Simulation summary

| compound | symmetry | case | theory | result | measured |
|---|---|---|---|---|---|
| ScCu4In3O8 | C2/m | -0.8% biaxial strain in the (001) plane | PBE | lattice parameter along the a axis 11.73 Å; unit cell dimension b 3.291 Å; unit cell dimension c 11.60 Å; volumetric mass density 5.789 g cm⁻³; avg. NN distance rNN 1.934 Å; minimum distance from Sc to its nearest neighbors 2.139 Å | - |
| cubic germanium monoselenide | - | - | r²SCAN | volume 22 Å3/atom | GeSe (Pnma): volume = 22.57 Å³/atom (diffraction) |
| SnO2 | P3221 | - | PBEsol | elastic constant C11 13.47 GPa; elastic constant C12 12.86 GPa; elastic constant C13 7.51 GPa; elastic constant C33 41.06 GPa; elastic constant C44 1.42 GPa | - |
| α-iron | - | started as bcc | r²SCAN | incompressibility 178 GPa | bulk modulus = 168 GPa (bcc) |